{"compound": "FeNi", "space_group": "P4/nmm", "system": "+2% biaxial strain parallel to (110), zero out-of-plane strain", "method": "DFT (PBEsol)", "computed band gap Eg [eV]": 0.0}
{"compound": "Te8Se", "space_group": "C2", "method": "DFT (PBEsol)", "remark": "without LO-TO splitting", "top zone-centre optical mode [cm⁻¹]": 158}
{"compound": "indium(III) fluoride", "space_group": "R-3c", "method": "DFT (PBE)", "softest optical mode frequency at q = 0 (negative if unstable) [cm⁻¹]": 95.40, "⟨ε∞⟩": 2.272, "orientationally averaged refractive index in the long-wavelength limit": 1.507, "optical anisotropy Δn (ne − no)": 0.012, "lab value": "refractive index = 1.453 (at 589 nm, only one index listed)"}
{"compound": "CuNiBC", "space_group": "Amm2", "method": "DFT (PBEsol)", "ΔHf [eV per atom]": 0.3}
{"compound": "ZnCaO2", "space_group": "I4_1/amd", "method": "r2SCAN meta-GGA", "computed smallest direct gap [eV]": 3.636}
{"compound": "body-centered cubic vanadium", "method": "DFT (PBE)", "volume per atom [Å³/atom]": 13, "lab value": "volume = 13.86 Å³/atom (diffraction)"}
{"compound": "Ga5P2AsSb2", "space_group": "Cm", "system": "uniaxially strained by -1.5% along [001]", "method": "DFT (PBEsol)", "distance from gallium to the furthest atom in its first coordination sphere [Å]": 2.632, "mean transverse normal strain [%]": 0.300}
{"compound": "Ga4Ti5", "space_group": "P6_3/mcm", "system": "-2.4% (0001) biaxial strain", "method": "DFT (PBEsol)", "N(E) within ~0.4 eV of EF [states/eV per atom]": 1.025, "strain energy per atom [meV per atom]": 17.10, "average in-plane stress (tensile positive) [GPa]": -7.775}
{"compound": "MoAl", "space_group": "Cmme", "method": "optB86b-vdW", "volume per atom [Å³/atom]": 16}
{"compound": "HZO", "space_group": "I-4m2", "method": "r2SCAN+D3(BJ)-ATM", "softest optical mode frequency at q = 0 (negative if unstable) [cm⁻¹]": 130.8, "⟨ε∞⟩": 3.998, "orientationally averaged refractive index in the long-wavelength limit": 1.999, "optical anisotropy Δn (ne − no)": -0.028}
{"compound": "LiCd2", "space_group": "P6/mmm", "method": "DFT (PBEsol)", "remark": "without LO-TO splitting", "top zone-centre optical mode [cm⁻¹]": 215}
{"compound": "hydrophilite (calcium chloride)", "method": "DFT (PBE)", "⟨ε∞⟩": 2.810, "orientationally averaged refractive index in the long-wavelength limit": 1.676, "lab value": "refractive index = 1.605 (hydrophilite, at 589 nm)"}
{"compound": "ZrSeTe", "system": "sheet", "method": "PET-MAD-S 1.6 (machine-learned potential)", "ΔHf [eV per atom]": -1.3}
{"compound": "bcc iron", "method": "AM05", "net magnetic moment μ [μ_B/atom]": 2.1, "lab value": "saturation moment per atom = 2.2 μB (bcc)"}
{"compound": "Ta2Ti2CN", "space_group": "Pm", "method": "DFT (PBEsol)", "remark": "doubtful: it includes the strain energy of another functional's geometry", "ΔHf [eV per atom]": -1.0}
{"compound": "Co4Ge7Si", "space_group": "C2", "method": "DFT (PBE)", "N(E) within ~0.4 eV of EF [states/eV per atom]": 0.425}